Simulation summary

Within r²SCAN, Bi4O4Se3 [Amm2] (remark: has imaginary modes) is found to have an ε_inf of 11.1, a refractive index of 3.33, a n_max − n_min of 0.776, a reflectivity below the band gap of 0.289, an electronic part of the polarisability (α_el) of 40.2 Å³ per formula unit and a frequency of the highest polar LO mode of 469 cm⁻¹.
ZnMnWO6 [No. 102] was studied in HSE06, where its ε_inf equals 6.43, its refractive index equals 2.54, its n_max − n_min equals 0.100, its reflectivity below the band gap equals 0.189 and its electronic part of the polarisability (α_el) equals 14.4 Å³ per formula unit.
Sr2ScGaSe5 [No. 36] was studied in HSE06, where its ε_inf equals 6.13, its refractive index equals 2.48, its n_max − n_min equals 0.113, its reflectivity below the band gap equals 0.180 and its electronic part of the polarisability (α_el) equals 34.7 Å³ per formula unit.
ZnSnAsP [No. 24] was studied in r²SCAN, where its ε_inf equals 11.9, its ionic dielectric constant equals 2.24, its refractive index equals 3.46, its n_max − n_min equals 0.009, its reflectivity below the band gap equals 0.304 and its electronic part of the polarisability (α_el) equals 17.9 Å³ per formula unit.
Within HSE06, LaYCrN4 [P21/m] is found to have an ε_inf of 6.45, a refractive index of 2.54, a n_max − n_min of 0.042, a reflectivity below the band gap of 0.189 and an electronic part of the polarisability (α_el) of 15.6 Å³ per formula unit.
Within HSE06, La2YScS6 [No. 14] is found to have an ε_inf of 6.19, a refractive index of 2.49, a n_max − n_min of 0.056, a reflectivity below the band gap of 0.182 and an electronic part of the polarisability (α_el) of 36.5 Å³ per formula unit.
Within HSE06, La2Pd2O7 [No. 227] is found to have an ε_inf of 7.45, a refractive index of 2.73, a n_max − n_min of 0.000, a reflectivity below the band gap of 0.215 and an electronic part of the polarisability (α_el) of 23.6 Å³ per formula unit.
K3(HF)2(HSO4)(SO4) [No. 5] was studied in HSE06, where its ε_inf equals 2.08, its refractive index equals 1.44, its n_max − n_min equals 0.010, its reflectivity below the band gap equals 0.033 and its electronic part of the polarisability (α_el) equals 15.4 Å³ per formula unit.
Ag6NiF8 [No. 148] was studied in HSE06, where its ε_inf equals 3.28, its refractive index equals 1.81, its n_max − n_min equals 0.046, its reflectivity below the band gap equals 0.083 and its electronic part of the polarisability (α_el) equals 21.0 Å³ per formula unit.
BiPO4 (bismuth phosphate) [No. 11] was studied in r²SCAN, where its ε_inf equals 3.79, its ionic dielectric constant equals 18.7, its refractive index equals 1.95, its n_max − n_min equals 0.118, its reflectivity below the band gap equals 0.103 and its electronic part of the polarisability (α_el) equals 9.38 Å³ per formula unit.
Ca3Nb4O12F2 [No. 166] was studied in r²SCAN (remark: has imaginary modes), where its ε_inf equals 4.72, its refractive index equals 2.17, its n_max − n_min equals 0.077, its reflectivity below the band gap equals 0.137, its electronic part of the polarisability (α_el) equals 37.5 Å³ per formula unit and its frequency of the highest polar LO mode equals 789 cm⁻¹.
monoclinic yttrium oxytungstate was studied in HSE06, where its ε_inf equals 4.22, its refractive index equals 2.05, its n_max − n_min equals 0.085, its reflectivity below the band gap equals 0.119 and its electronic part of the polarisability (α_el) equals 13.8 Å³ per formula unit.
Within HSE06, MnZr(BO3)2 [No. 148] is found to have an ε_inf of 3.48, a refractive index of 1.87, a n_max − n_min of 0.103, a reflectivity below the band gap of 0.091 and an electronic part of the polarisability (α_el) of 11.3 Å³ per formula unit.
Ni3Cr2O8 [No. 20] was studied in HSE06, where its ε_inf equals 5.60, its refractive index equals 2.37, its n_max − n_min equals 0.070, its reflectivity below the band gap equals 0.165 and its electronic part of the polarisability (α_el) equals 19.7 Å³ per formula unit.
Sr2TaO3N [No. 63] was studied in r²SCAN (remark: has imaginary modes), where its ε_inf equals 5.05, its refractive index equals 2.25, its n_max − n_min equals 0.413, its reflectivity below the band gap equals 0.147, its electronic part of the polarisability (α_el) equals 14.2 Å³ per formula unit and its frequency of the highest polar LO mode equals 1022 cm⁻¹.
Within r2SCAN and r2SCAN+rVV10, β-tellurium dioxide [No. 61] is found to have an ε_inf of 4.54, an ionic dielectric constant of 8.85, a refractive index of 2.13, a n_max − n_min of 0.381, a reflectivity below the band gap of 0.130 and an electronic part of the polarisability (α_el) of 5.92 Å³ per formula unit. Experimentally, TeO2 (Pbca) has a refractive index of 2.18 (tellurite, orthorhombic, at 671 nm) and a size of the birefringence of 0.35 (tellurite, single crystal, at 671 nm). Experimentally, TeO2 (alpha, tetragonal paratellurite, P41212) has an electronic permittivity of 5.38 (single crystal, along c, 300 K, FT-IR reflectance).